First-principles data

With DFT-r2SCAN, we obtain for a Br-on-Cl substitution (site 1 of 4) in cuprous tetrachloroaluminate in Pna21, No. 33 (1 of 16 replaced) a cell parameter a of 12.86 Å, a b of 7.672 Å, a lattice constant c of 6.122 Å, a ⟨dNN⟩ (dopant site, 2-fold coordination) of 2.366 Å and a change in average atomic volume of 2.148 %.

Calculations on an Au-on-Al substitution in α-aluminum(III) oxide (1 of 16 replaced) with DFT-r2SCAN yield a cell parameter a of 4.812 Å, a lattice constant c of 13.11 Å, a ⟨dNN⟩ (dopant site, 6-fold coordination) of 2.133 Å and a change in average atomic volume of 3.381 %.

With DFT-r2SCAN, we obtain for an O-on-C substitution (site 3 of 8) in 24R-carborundum (12.5% O doping) a cell parameter a of 3.061 Å, a lattice constant c of 62.33 Å, a ⟨dNN⟩ (dopant site, 4-fold coordination) of 2.138 Å and a change in average atomic volume of 1.988 %.

With DFT-r2SCAN, we obtain for ScNbN2 in P63/mmc, No. 194 a cell parameter a of 3.068 Å, a lattice constant c of 10.59 Å, a D_calc of 6.379 g cm⁻³, an avg. NN distance rNN of 2.207 Å and a minimum atomic pair distance r_min of 2.202 Å. Experimentally, it has a = 3.063, c = 10.57 Å (ScMN2-type (inverse MAX phase), powder X-ray diffraction).

With DFT-r2SCAN, we obtain for ordered Mg0.5Zn1.5SiO4 in C2, No. 5 a cell parameter a of 9.558 Å, a b of 6.962 Å and a lattice constant c of 6.477 Å.

With DFT-r2SCAN, we obtain for MnAg3Se4 in I-42m, No. 121 a cell parameter a of 5.930 Å and a lattice constant c of 11.45 Å.

Calculations on Hf substituting for Zn in chalcopyrite ZnSiAs2 in I-42d (10% Hf) with DFT-r2SCAN yield a cell parameter a of 5.641 Å, a lattice constant c of 10.96 Å, a ⟨dNN⟩ (dopant site, 4-fold coordination) of 2.577 Å and a change in average atomic volume of 1.527 %.

Calculations on Mo substituting for Mn (11-fold site) in Mn5FeGe3 in P63/mcm (1 in 20) with DFT-PBEsol yield a cell parameter a of 7.173 Å, a lattice constant c of 4.970 Å, a ⟨dNN⟩ (dopant site, 11-fold coordination) of 2.646 Å and a change in average atomic volume of 1.385 %.

With DFT-r2SCAN, we obtain for HfFe5B2 in Immm a cell parameter a of 3.184 Å, a b of 6.575 Å and a lattice constant c of 8.440 Å.

With DFT-r2SCAN, we obtain for a Re-on-W substitution (6-fold site) in HfW2 in P63/mmc, No. 194 (1 of 24 replaced) a cell parameter a of 5.388 Å, a lattice constant c of 8.668 Å, a ⟨dNN⟩ (dopant site, 6-fold coordination) of 2.671 Å and a change in average atomic volume of -0.233 %.

With DFT-r2SCAN, we obtain for Ag9Cu3Sn4 in Pm, No. 6 a cell parameter a of 5.985 Å, a b of 4.659 Å and a lattice constant c of 10.16 Å.

Calculations on a Mo-on-Ti substitution in TiTa2Sb in P42/mmc, No. 131 (1 of 8 replaced) with DFT-r2SCAN yield a cell parameter a of 5.281 Å, a lattice constant c of 5.187 Å, a ⟨dNN⟩ (dopant site, 2-fold coordination) of 2.501 Å and a change in average atomic volume of -0.374 %.

With DFT-r2SCAN, we obtain for LiSb3O8 in P21/c a cell parameter a of 5.624 Å, a b of 4.720 Å, a lattice constant c of 10.30 Å and a lattice parameter β (conventional cell) of 96.44 deg. In the lab, LiSb3O8 (P21/c) shows a = 5.602 Å (powder, X-ray diffraction, on the paper's own axes).

Calculations on an Ir-on-Cu substitution (site 1 of 2) in Cu3Nb2O8 in P-1, No. 2 (1 of 6 replaced) with DFT-r2SCAN (remark: not the ground state) yield a cell parameter a of 5.287 Å, a b of 5.741 Å, a lattice constant c of 5.832 Å, a ⟨dNN⟩ (dopant site, 4-fold coordination) of 2.001 Å and a change in average atomic volume of -2.372 %.

With DFT-r2SCAN, we obtain for YPt6B2 in P6/mmm, No. 191 a cell parameter a of 5.548 Å and a lattice constant c of 5.522 Å.

With r2SCAN+rVV10, we obtain for V2CdCl6 in C2/m, No. 12 (remark: not the ground state) a cell parameter a of 13.20 Å, a b of 3.678 Å, a lattice constant c of 8.619 Å, a D_calc of 3.477 g cm⁻³, an avg. NN distance rNN of 2.502 Å and a lattice parameter β (conventional cell) of 102.8 deg.